Simulation summary

Compound; Symmetry; System; experiment; Method; Calculated band gap [eV]
wurtzite GaP; P63mc; (10-10) surface, 6.7 Å film; GaP (P63mc): band gap = 2.19 eV (nanostructure, film, 10 K, photoluminescence excitation); PBE+D3(BJ); 1.6